Calculated properties

crystal; space group; functional; calculated band gap [eV]; lab value
NbS4; #72; HSEsol; 1.72; -
Li2GeAs; #164; r2SCAN meta-GGA; 0.00; -
PaN2; C2/m; r2SCAN meta-GGA; 1.17; -
lutetium sesquisulfide; #62; HSE06 hybrid DFT; 1.42; Lu2S3 (R-3c): band gap = 3.2 eV